Calculated properties

| compound | symmetry | method | remark | result | experiment |
|---|---|---|---|---|---|
| Li8SeS3 | Pm-3m | MACE-MPA-0 (machine-learned potential) | - | G_H 29.94 GPa; VRH-averaged elastic modulus E 70.20 GPa; maximum zone-centre phonon frequency ω_max of the modelled cell 445.7 cm^-1; enthalpy of mixing ΔH_mix from the Fm-3m end members Li2S and Li2Se 7.187 meV per atom; Poisson's ratio from the Hill-averaged bulk and shear moduli 0.172; polycrystalline longitudinal elastic wave velocity v_l 6.223 km s⁻¹ | - |
| inverse perovskite SnCa3O | - | MACE-MPA-0 (machine-learned potential) | - | G_H 44.41 GPa; VRH-averaged elastic modulus E 107.2 GPa; elastic modulus C11 105.8 GPa; elastic modulus C12 38.39 GPa; elastic modulus C44 53.42 GPa; Poisson's ratio from the Hill-averaged bulk and shear moduli 0.206 | - |
| ordered Ta2Mo0.5W0.5CN2 | Cm | PET-MAD-S 1.6 (machine-learned potential) | - | G_H 147.8 GPa; VRH-averaged elastic modulus E 378.5 GPa; maximum zone-centre phonon frequency ω_max of the modelled cell 734.1 cm^-1; enthalpy of mixing ΔH_mix from the Pm end members Ta2WCN2 and Ta2MoCN2 -2.279 meV per atom; Poisson's ratio from the Hill-averaged bulk and shear moduli 0.280; polycrystalline longitudinal elastic wave velocity v_l 6.057 km s⁻¹ | - |
| ordered PbTe0.5S0.5 | P4/mmm | DFT (LDA) | doubtful | G_H 32.47 GPa; VRH-averaged elastic modulus E 81.66 GPa; Poisson's ratio from the Hill-averaged bulk and shear moduli 0.258; polycrystalline longitudinal elastic wave velocity v_l 3.447 km s⁻¹; S-wave velocity of the polycrystalline material 1.970 km s⁻¹; Debye characteristic temperature from elastic data 213.4 K | - |
| PdCo4 | Immm | EAM (force field) | - | G_H 54.82 GPa; VRH-averaged elastic modulus E 148.9 GPa | - |
| In8Te2Se5S | Pm | MACE-MPA-0+D3(BJ) (machine-learned potential) | - | G_H 13.57 GPa; VRH-averaged elastic modulus E 34.49 GPa; Poisson's ratio from the Hill-averaged bulk and shear moduli 0.271 | - |
| cubic TiSrO3 | - | MACE-MPA-0+D3(BJ) (machine-learned potential) | - | G_H 113.3 GPa; VRH-averaged elastic modulus E 281.0 GPa; elastic modulus C11 332.5 GPa; elastic modulus C12 103.5 GPa; elastic modulus C44 112.6 GPa | shear modulus = 116.8 GPa, Young's modulus = 285 GPa, C11 = 316 GPa (cubic perovskite), C12 = 102 GPa (single crystal), C44 = 127 GPa (cubic) |
| Fe5Co2Ni3 | P4/mmm | PET-OMat-S (machine-learned potential) | - | G_H 62.48 GPa; VRH-averaged elastic modulus E 165.3 GPa; elastic modulus C11 276.5 GPa; elastic modulus C12 40.40 GPa; elastic modulus C13 136.8 GPa; elastic modulus C33 224.2 GPa | - |